Computed values

Formula	Symmetry	Case	Functional	Remark	Volume [Å³ per atom]	lab value
Ni₅FeO₆	C2/m	(001) biaxial strain, ε = +2%	PBE	not the ground state	10	-
Ga₇As₆Sb	I4̄m2	-	GFN1-xTB (tight binding)	-	25	-
GaAlSb2	P3m1	-	PET-OMat-S (machine-learned potential)	-	30	-
Ru	-	under 4 GPa	EAM (force field)	-	13	Ru (P63/mmc) at ambient pressure: volume = 13.57 Å³/atom (diffraction)
Ti₂SrBaO₆	Fm3̄m	+0.75% uniaxial strain parallel to [111]	PET-OMat-S (machine-learned potential)	-	13	-
Ac2ZnSn	Fm-3m	-	LDA	-	30	-
MnAg₇As₄	P4̄2m	under 1 GPa	PBE	-	21	-
IrPt3GeSi3	R3	at 4.5 GPa	PBEsol	-	14	-
MoZrN₂	C2/m	-	PBEsol	-	11	-
Nb₈C₃N₅	Amm2	+0.75% uniaxial strain parallel to [010]	PBEsol	-	11	-
MoHfCN	P3m1	-	PET-MAD-S 1.6 (machine-learned potential)	-	11	-
In₂Au₄Rb	I4/mcm	-0.8% uniaxial strain parallel to [001]	r2SCAN	-	24	unstrained In2Au4Rb (I4/mcm): volume = 23.06 Å³/atom (293 K, diffraction)
AgYLiP₂	Pmmm	-	PET-MAD-S 1.6 (machine-learned potential)	doubtful: it relaxed to a cell whose proportions differ from the given one's by over 8%	18	-
CuCsCl₃	P6₃/mmc	under 1 GPa	PBEsol	doubtful	24	CuCsCl3 (P6122) at ambient pressure: volume = 26.94 Å³/atom (diffraction)
Sn₆CuAu₅	P3̄m1	-	PBEsol	-	22	-
Pb₃SnSe₃Te	P4mm	-	rev-vdW-DF2	-	30	-
Ta₂O₅	Pmm2	-	SevenNet-0 (machine-learned potential)	doubtful	13	Ta2O5 (Pmmm): volume = 12.73 Å³/atom (diffraction)
Cd5HgS6	P3m1	-	PET-OMat-S (machine-learned potential)	-	26	-
D022 Mn3Ga	I4/mmm	-	PET-OMat-S (machine-learned potential)	-	12	-
ZrTiO4	I-4m2	+2.4% uniaxial strain along [110]	PBEsol	-	13	-
NbCrCSi	R3m	(0001) biaxial strain, ε = -2.4%	PBEsol	-	12	-
PbSnSeTe	Pmn2₁	under 3 GPa	rev-vdW-DF2	-	29	-
Sc5Al2N7	R-3m	+3% uniaxial strain along [11-20]	PBE	-	11	-
In4Ga2As3Sb3	C2	-	PET-OMAD-S+D3(BJ) (machine-learned potential)	-	28	-